## AlScY<sub>6</sub>N<sub>8</sub> (P2/m)
HSE06 results
computed largest spacing between adjacent energy levels near the Fermi level: 1.136 eV
computed E<sub>LUMO</sub> − E<sub>HOMO</sub>: 1.136 eV

## Sn<sub>2</sub>HfGeO<sub>8</sub> (P-4m2), substitutional Cl on the O site (Cl<sub>O</sub>) (next to 1 Hf and 2 Sn), 1 out of 16
LDA results
computed largest spacing between adjacent energy levels near the Fermi level: 0.845 eV
computed E<sub>LUMO</sub> − E<sub>HOMO</sub>: 0.000 eV

## Ag<sub>2</sub>Ba<sub>2</sub>SeTeF<sub>2</sub> (P4mm), neutral vacancy on the Se sublattice (V<sub>Se</sub>), 32 atoms per supercell
AM05 results
computed largest spacing between adjacent energy levels near the Fermi level: 1.332 eV
computed E<sub>LUMO</sub> − E<sub>HOMO</sub>: 1.332 eV

## Al<sub>2</sub>MgO<sub>4</sub> (I4<sub>1</sub>/amd), substitutional Fe on the Mg site (Fe<sub>Mg</sub>), 1 out of 4
HSE06 results
computed largest spacing between adjacent energy levels near the Fermi level: 3.730 eV
computed E<sub>LUMO</sub> − E<sub>HOMO</sub>: 3.730 eV
total magnetization of the cell: 4 μB
largest local magnetic moment (spin contribution): 3.627 μB

## ZrHfS<sub>2</sub>Te<sub>2</sub>, substitutional Bi on the Te site (Bi<sub>Te</sub>) (next to 2 Hf and 1 Zr) in a sheet, 12.5% Bi-doped
HSE06 results
computed largest spacing between adjacent energy levels near the Fermi level: 0.343 eV
computed E<sub>LUMO</sub> − E<sub>HOMO</sub>: 0.000 eV

## PbCa<sub>2</sub>Br<sub>6</sub>, neutral vacancy on the Br sublattice (V<sub>Br</sub>) (next to 1 Ca and 2 Pb) in a sheet, 27 atoms per supercell
HSEsol results
computed largest spacing between adjacent energy levels near the Fermi level: 2.298 eV
computed E<sub>LUMO</sub> − E<sub>HOMO</sub>: 1.065 eV
total magnetization of the cell: 1 μB
largest local magnetic moment (spin contribution): 0.156 μB

## MoLiS<sub>2</sub> (P-1), neutral Mo antisite on the Li site (Mo<sub>Li</sub>) (site 1 of 2), 32 atoms per supercell
HISS results
remark: doubtful: the cells may be in different spin or electronic states, so their differences needn't come from the stated change
computed largest spacing between adjacent energy levels near the Fermi level: 1.168 eV
computed E<sub>LUMO</sub> − E<sub>HOMO</sub>: 1.168 eV
largest local magnetic moment (spin contribution): 1.374 μB

## Cd<sub>4</sub>Mg<sub>2</sub>SeTe<sub>5</sub> (Pmm2), neutral vacancy on the Te sublattice (V<sub>Te</sub>) (site 3 of 5), 24 atoms per supercell
HSE06 results
computed largest spacing between adjacent energy levels near the Fermi level: 1.628 eV
computed E<sub>LUMO</sub> − E<sub>HOMO</sub>: 1.628 eV

## VTaO<sub>5</sub> (Pnma), substitutional Nb on the Ta site (Nb<sub>Ta</sub>), 1 out of 4
PBEsol results
computed largest spacing between adjacent energy levels near the Fermi level: 2.072 eV
computed E<sub>LUMO</sub> − E<sub>HOMO</sub>: 2.072 eV

## hexagonal BaNiO3 (#186), Rh_Ni, 1 in 6
GAM results
computed largest spacing between adjacent energy levels near the Fermi level: 0.584 eV
computed E<sub>LUMO</sub> − E<sub>HOMO</sub>: 0.034 eV

## PNO (I212121)
PBE0 results
computed largest spacing between adjacent energy levels near the Fermi level: 7.573 eV
computed E<sub>LUMO</sub> − E<sub>HOMO</sub>: 7.573 eV

## Au<sub>2</sub>Ba<sub>4</sub>AsP (P2/m), substitutional Cu on the Au site (Cu<sub>Au</sub>) (site 1 of 2), 1 out of 8
HSE06 results
computed largest spacing between adjacent energy levels near the Fermi level: 1.196 eV
computed E<sub>LUMO</sub> − E<sub>HOMO</sub>: 1.196 eV

## Al<sub>3</sub>Ga<sub>5</sub>PAs<sub>7</sub> (P1)
HSE06 results
computed largest spacing between adjacent energy levels near the Fermi level: 1.992 eV
computed E<sub>LUMO</sub> − E<sub>HOMO</sub>: 1.992 eV

## Hg<sub>3</sub>Cd<sub>4</sub>Te<sub>7</sub> (C2), substitutional Se on the Te site (Se<sub>Te</sub>) (site 5 of 7), 1 out of 14
M05-2X results
computed largest spacing between adjacent energy levels near the Fermi level: 2.862 eV
computed E<sub>LUMO</sub> − E<sub>HOMO</sub>: 2.862 eV

## AlSc<sub>2</sub>YO<sub>6</sub> (R3)
HSE06 results
computed largest spacing between adjacent energy levels near the Fermi level: 6.254 eV
computed E<sub>LUMO</sub> − E<sub>HOMO</sub>: 6.254 eV

## TiZrO<sub>4</sub> (P2/c), substitutional Y on the Zr site (Y<sub>Zr</sub>), 1 out of 4
HSEsol results
computed largest spacing between adjacent energy levels near the Fermi level: 4.128 eV
computed E<sub>LUMO</sub> − E<sub>HOMO</sub>: 0.000 eV
total magnetization of the cell: 0.998 μB
largest local magnetic moment (spin contribution): 0.131 μB
experimental value: undoped TiZrO4 (alloy, Pbcn): band gap = 3.65 eV (diffuse reflectance at room temperature)

## Ba2CdZnO2S2 (P3m1), neutral S vacancy (next to 3 Zn), 32-atom cell
HSE06 results
computed largest spacing between adjacent energy levels near the Fermi level: 2.223 eV
computed E<sub>LUMO</sub> − E<sub>HOMO</sub>: 2.223 eV

## Ge<sub>2</sub>Sb<sub>4</sub>Se<sub>3</sub>Te<sub>5</sub> (Cm), substitutional As on the Se site (As<sub>Se</sub>) (next to 3 Sb), 1 out of 9
HSE06 results
computed largest spacing between adjacent energy levels near the Fermi level: 0.232 eV
computed E<sub>LUMO</sub> − E<sub>HOMO</sub>: 0.000 eV

## MnGa2S3Te (P1)
HSE06 results
computed largest spacing between adjacent energy levels near the Fermi level: 2.618 eV
computed E<sub>LUMO</sub> − E<sub>HOMO</sub>: 2.618 eV
largest local magnetic moment (spin contribution): 4.490 μB

## Rh<sub>5</sub>Nb<sub>4</sub>As<sub>5</sub> (C2), substitutional Pt on the Rh site (Pt<sub>Rh</sub>) (7-fold site), 1 out of 10
HSE06 results
computed largest spacing between adjacent energy levels near the Fermi level: 1.450 eV
computed E<sub>LUMO</sub> − E<sub>HOMO</sub>: 0.000 eV

## K3BiAs6Se12 (P-3), neutral Se vacancy (4-fold site), 44-atom cell
r2SCAN results
computed largest spacing between adjacent energy levels near the Fermi level: 1.429 eV
computed E<sub>LUMO</sub> − E<sub>HOMO</sub>: 1.429 eV

## ScAl2N3 (P-6m2), neutral N vacancy (next to 3 Al and 2 Sc), 48-atom cell
DD-r2SCANH results
computed largest spacing between adjacent energy levels near the Fermi level: 2.235 eV
computed E<sub>LUMO</sub> − E<sub>HOMO</sub>: 0.000 eV

## SrO<sub>2</sub> (Cmcm), substitutional Y on the Sr site (Y<sub>Sr</sub>), 1 out of 12
PBEsol results
remark: doubtful
computed largest spacing between adjacent energy levels near the Fermi level: 1.753 eV

## In3Ga5Se4S4 (P3m1), As substituting for Se (site 2 of 4), 1 in 12
r2SCAN+D3(BJ) results
computed largest spacing between adjacent energy levels near the Fermi level: 0.868 eV
computed E<sub>LUMO</sub> − E<sub>HOMO</sub>: 0.000 eV